Calculated properties

crystal  space group  case  method  result  experiment
orthorhombic PtTi3B4  No. 47  with the lattice vectors of V3PtB4  vdW-DF-cx  density of states N(E) averaged over approximately EF ± 0.2 eV 0.378 states/eV per atom  -
BiNbO4  Cmc21  -  HISS  V/N 13.7 Å3/atom  BiNbO4 (P-1): volume 13.55 Å³/atom (diffraction)
IrRhAl2  Cmme  -  LDA  density of states N(E) averaged over approximately EF ± 0.2 eV 0.501 states/eV per atom  -
orthorhombic Ga6Ir2CeLa  No. 38  -  r2SCAN  V/N 19.4 Å3/atom  -